Calculated properties

Formula; Space group; System; Functional; Remark; Result; lab value
B2MnW2; P4/mbm; -; r2SCAN; -; K0 313 GPa; -
Dy2O4Sr; Pnma; -; r²SCAN0; -; cell volume per atom 14.4 A^3/atom; -
Co3GaGe2; P6/mmm; (0001) surface; r2SCAN; -; workfunction 4.88 eV; -
SY2Zn; Cmcm; -; phonons alone in r²SCAN, at 300 K; -; electron λ_mfp (300 K, r2SCAN) 3.5 nm; -
Ho5S4(10-17) surface; R-3m; -; r2SCAN; -; surface energy per unit area 0.80 J m⁻²; -
Dy3CrO6; R-3; -; r²SCAN+U; "4f moments left out; the magnetic order is undecided"; "maximum atomic magnetic moment μ_max 2.52 μB; spontaneous magnetization 0.00 T; E(lowest non-FM order) − E(FM) 0.0 meV per magnetic atom"; -
InSb2Te; P4/mmm; -; LDA; -; "shear modulus 22 GPa; Young's modulus 58 GPa"; -
Mn2O5V; C2/c; gap: HSE06, wavelength: 193, period: 100, width: 30, height: 300; Meep, on r²SCAN with the gap of HSE06; -; wire-grid polarizer transmittance at 193 nm 9 %; -
AgOs2Pr5; I4/mcm; -; PBEsol; -; K0 55 GPa; -
Mo2SSe3; P3m1; -; r²SCAN+rVV10; -; net spin moment 0.00 μB per atom; -
BeCaO2; P3121; -; r2SCAN; -; ε_elec from r2SCAN 3.22; -
Tm4GaS2; Cmcm; -; r2SCAN; -; "intraband plasma energy at the r2SCAN level 2.62 eV; line resistivity at 8 nm linewidth and 300 K (square cross-section, r2SCAN) 74.3 μΩ-cm; electrical resistivity due to phonon scattering at 77 K, calculated with Ziman's formula and the r2SCAN functional 18.31 μΩ-cm; electron transport lifetime τtr at 300 K (Drude model, r2SCAN) 7.9 fs; phonon-limited temperature coefficient of resistivity α (300 K) 0.349 % per K; resistivity anisotropy ρ_max/ρ_min (r2SCAN) 3.23"; -
Li2O5SiTi; P4/nmm; -; r²SCAN's bands fitted to HSE06's (with spin-orbit coupling); -; HSE06+SOC band gap of the bands used 5.23 eV; -
Gd2NaTe3; Immm; temperature: 300; Boltzmann equation in PET-OMat, on a structure that the potential relaxed and DFT didn't; "without scattering by electrons or spins; metallic, and in good metals electrons carry most of the heat; the lattice part leaves out scattering by electrons, so may be too high"; "κL along b at 300 K (BTE, MLIP) 7.22 W/m-K; MLIP-based BTE lattice thermal conductivity along c at 300 K 3.51 W/m-K"; -
Hg3O6W; P-1; -; r²SCAN+rVV10; -; K0 70 GPa; -
K2Se4W; Pnma; -; AMSET without the carriers' screening of phonons (r²SCAN's bands fitted to HSE06's, with spin-orbit coupling); -; "relative contribution of polar optical phonons to hole scattering in the pure crystal at 600 K 98 %; AMSET p-type PF_best/PF_worst at 600 K and the optimal doping for the best axis 22.3; maximum p-type power factor along the best axis at 600 K from AMSET 5.8 μW/(cm K²); hole conductivity σp from AMSET (10¹⁹ holes/cm³, 600 K) 4 S/cm; AMSET carrier mobility at a p-type doping level of 10¹⁹ cm⁻³ and T = 600 K 2 cm2/V·s"; -
CaCdGe(10-11) surface; P-62m; -; r2SCAN; -; surface energy per unit area 0.90 J m⁻²; -
tetragonal Cu2S; -; -; HSE06; -; calculated direct band gap 1.95 eV; Cu2S (γ (chalcocite), P21/c): smallest direct gap = 1.7 eV (film, 300 K, transmission and reflection)
BiO2(111) surface; C2/c; -; r²SCAN+rVV10; may be polar; surface energy per unit area 1.11 J m⁻²; -
BiInSn3; P21/m; -; r²SCAN+rVV10; -; "ratio of the second-largest to the largest principal plasma energy 0.97; solar-weighted absorptance of a planar surface 19 %; visible light transmission (VLT) at 10 nm film thickness 12 %; plasmonic quality factor −ε1/ε2 at 1550 nm 0.60; reflectivity at 1550 nm 84 %; reflectance contrast between polarisations at 1550 nm 4 points"; -
LiPrSb(110) surface; P4/nmm; -; r2SCAN; -; surface energy per unit area 0.82 J m⁻²; -
PTa3; P42/n; -; r2SCAN; -; cell volume per atom 16.2 A^3/atom; volume = 16.15 Å³/atom (diffraction)
GdO6RuSr2; P21/c; -; HSE06; -; "phonon MFP at 50% of cumulative κL at 300 K from the HSE06 Boltzmann transport equation 21.4 nm; Γ_4ph/Γ_total of heat-carrying modes (300 K, BTE, HSE06) 10.1 %"; -
GaRhY; Pnma; -; phonons alone in r²SCAN, at 300 K; -; "r2SCAN electron mean free path at 300 K, including any spin-orbit correction 3.7 nm; phonon contribution to the electrical resistivity at 300 K at the r2SCAN level, with any spin-orbit coupling (SOC) correction included 47.94 μΩ-cm"; -